Computed values

DFT (LDA) run on rutile GeO2 finished: theoretical density = 6.295 g cm⁻³, ⟨d_NN⟩ = 1.875 Å, cell parameter a = 4.384 Å, cell parameter along the c axis = 2.872 Å, ⟨d⟩ from the Ge site to its 6 NNs = 1.881 Å [measured: density 6.2777 g/cm³ (rutile, 298 K, X-ray density), a = 4.395, c = 2.859 Å (rutile)]
PBE+D3(BJ) run on AsB4Ga2N5 in P3m1, no. 156 finished: theoretical density = 4.214 g cm⁻³, ⟨d_NN⟩ = 1.720 Å, cell parameter a = 2.583 Å, cell parameter along the c axis = 22.35 Å, ⟨d⟩ from the Ga site to its 3 NNs = 2.260 Å
DFT-PBEsol run on AgF6Na2Sc in Fm-3m, no. 225 finished: theoretical density = 3.215 g cm⁻³, ⟨d_NN⟩ = 2.241 Å, cell parameter a = 8.645 Å, ⟨d⟩ from the Ag site to its 6 NNs = 2.328 Å
DFT-PBEsol run on HfS4Sn in P-4m2, no. 115 finished: theoretical density = 5.651 g cm⁻³, ⟨d_NN⟩ = 2.501 Å, cell parameter a = 4.328 Å, cell parameter along the c axis = 6.673 Å, ⟨d⟩ from the Sn site to its 4 NNs = 2.538 Å
DFT-PBEsol run on rutile HfO2 in P42/mnm finished: theoretical density = 9.335 g cm⁻³, ⟨d_NN⟩ = 2.084 Å, cell parameter along the c axis = 3.210 Å [measured: HfO2 (phase not stated): density 10.2 g/cm³]
DFT (r2SCAN) run on AuBr2Na in R-3m, no. 166 finished: theoretical density = 6.260 g cm⁻³, ⟨d_NN⟩ = 2.916 Å, cell parameter a = 4.239 Å, cell parameter along the c axis = 19.42 Å, ⟨d⟩ from the Na site to its 6 NNs = 2.971 Å
DFT (r2SCAN) run on WMoS3O in P1 finished: theoretical density = 6.777 g cm⁻³, ⟨d_NN⟩ = 2.202 Å, cell parameter a = 6.111 Å, lattice parameter b = 6.175 Å, cell parameter along the c axis = 6.560 Å
DFT (r2SCAN) run on Hf2NbCN2 in P-3m1 finished: theoretical density = 11.75 g cm⁻³, ⟨d_NN⟩ = 2.256 Å, cell parameter a = 3.200 Å, cell parameter along the c axis = 7.807 Å, ⟨d⟩ from the Nb site to its 6 NNs = 2.251 Å
DFT-PBEsol run on ordered HgS0.5Se0.5 in R3m, no. 160 finished: theoretical density = 7.808 g cm⁻³, cell parameter a = 4.251 Å, ⟨d⟩ from the Hg site to its 4 NNs = 2.607 Å
DFT-PBE run on MgCd2Zn2S5 in C2/m finished: theoretical density = 4.808 g cm⁻³, ⟨d_NN⟩ = 2.563 Å, cell parameter a = 11.81 Å, lattice parameter b = 5.330 Å, cell parameter along the c axis = 8.336 Å, β angle of the conventional unit cell = 134.7 deg
DFT (r2SCAN) run on PbAl2HfO6 in P4/mmm finished: theoretical density = 8.815 g cm⁻³, ⟨d_NN⟩ = 1.979 Å, cell parameter a = 3.685 Å, cell parameter along the c axis = 7.432 Å, ⟨d⟩ from the Pb site to its 12 NNs = 2.749 Å
DFT (r2SCAN) run on AlAs, -2% equibiaxial strain in (001) finished: theoretical density = 3.783 g cm⁻³, ⟨d_NN⟩ = 2.441 Å, shortest Al–neighbor distance in the first coordination shell = 2.441 Å, distance from Al to its farthest first-shell neighbor = 2.441 Å, (001) out-of-plane strain = 1.865 % [measured: unstrained AlAs (F-43m): density 3.729 g/cm³ (300 K)]
PBE+D3(BJ) run on TaSTe in P-6m2 finished: theoretical density = 8.772 g cm⁻³, ⟨d_NN⟩ = 2.641 Å, cell parameter a = 3.373 Å, cell parameter along the c axis = 13.09 Å, ⟨d⟩ from the Ta site to its 6 NNs = 2.641 Å
DFT-PBEsol run on C2Hf2NZr in P-3m1, no. 164 finished: theoretical density = 11.09 g cm⁻³, ⟨d_NN⟩ = 2.273 Å, cell parameter a = 3.248 Å, cell parameter along the c axis = 7.965 Å, ⟨d⟩ from the Zr site to its 6 NNs = 2.338 Å
DFT-PBEsol run on HfO5W in C2/m, no. 12, Cm ordered phase, 86% dissimilar pairs finished: theoretical density = 7.473 g cm⁻³, ⟨d_NN⟩ = 1.892 Å, cell parameter a = 7.721 Å, lattice parameter b = 7.775 Å, cell parameter along the c axis = 6.833 Å, β angle of the conventional unit cell = 106.6 deg
DFT-PBE run on B2 RuTi finished: theoretical density = 8.458 g cm⁻³, ⟨d_NN⟩ = 2.668 Å, cell parameter a = 3.081 Å, ⟨d⟩ from the Ti site to its 8 NNs = 2.668 Å [measured: a = 3.06 Å]
DFT-PBE run on HfO8SiZr2 in P-4m2, no. 115 finished: theoretical density = 6.537 g cm⁻³, ⟨d_NN⟩ = 1.989 Å, cell parameter a = 3.499 Å, cell parameter along the c axis = 10.73 Å, ⟨d⟩ from the Si site to its 8 NNs = 2.170 Å
DFT (r2SCAN) run on AlNaSTe in Pmm2, no. 25 finished: theoretical density = 3.097 g cm⁻³, ⟨d_NN⟩ = 2.496 Å, cell parameter a = 3.874 Å, lattice parameter b = 4.194 Å, cell parameter along the c axis = 6.918 Å, ⟨d⟩ from the Na site to its 4 NNs = 2.883 Å
DFT-PBEsol run on FeMnO3 in R3c, no. 161 (remark: not the ground state) finished: theoretical density = 5.569 g cm⁻³, ⟨d_NN⟩ = 1.914 Å, cell parameter a = 4.951 Å, cell parameter along the c axis = 13.38 Å, ⟨d⟩ from the Mn site to its 6 NNs = 1.935 Å [measured: FeMnO3 (bixbyite, Ia-3): density 5.032 g/cm³ (X-ray)]
DFT (r2SCAN) run on C2Si3 in C2/m, no. 12 finished: theoretical density = 2.958 g cm⁻³, ⟨d_NN⟩ = 1.802 Å, cell parameter a = 16.71 Å, lattice parameter b = 3.164 Å, cell parameter along the c axis = 4.782 Å, β angle of the conventional unit cell = 106.0 deg
rev-vdW-DF2 run on Al3As8B5 in Pmm2, no. 25 finished: theoretical density = 3.611 g cm⁻³, ⟨d_NN⟩ = 2.044 Å, cell parameter a = 7.247 Å, cell parameter along the c axis = 6.427 Å, d_avg (As site to first-shell neighbours) = 2.019 Å
DFT-PBEsol run on Pd4SiGe3 in Pm finished: theoretical density = 8.985 g cm⁻³, ⟨d_NN⟩ = 2.473 Å, cell parameter a = 5.714 Å, lattice parameter b = 3.502 Å, cell parameter along the c axis = 6.203 Å, β angle of the conventional unit cell = 90.06 deg
DFT-PBEsol run on RuCuAl2 in P4/mmm finished: theoretical density = 6.944 g cm⁻³, ⟨d_NN⟩ = 2.562 Å, cell parameter a = 3.039 Å, cell parameter along the c axis = 5.660 Å, ⟨d⟩ from the Cu site to its 8 NNs = 2.596 Å
DFT-PBEsol run on WO2 in P21/c finished: theoretical density = 12.04 g cm⁻³, ⟨d_NN⟩ = 2.028 Å, cell parameter a = 4.795 Å, lattice parameter b = 4.510 Å, cell parameter along the c axis = 5.717 Å, β angle of the conventional unit cell = 105.6 deg [measured: density 10.82 g/cm³ (monoclinic, X-ray density), a = 5.557, b = 4.899 Å (single crystal, 104 K, synchrotron single-crystal X-ray diffraction, on the paper's own axes)]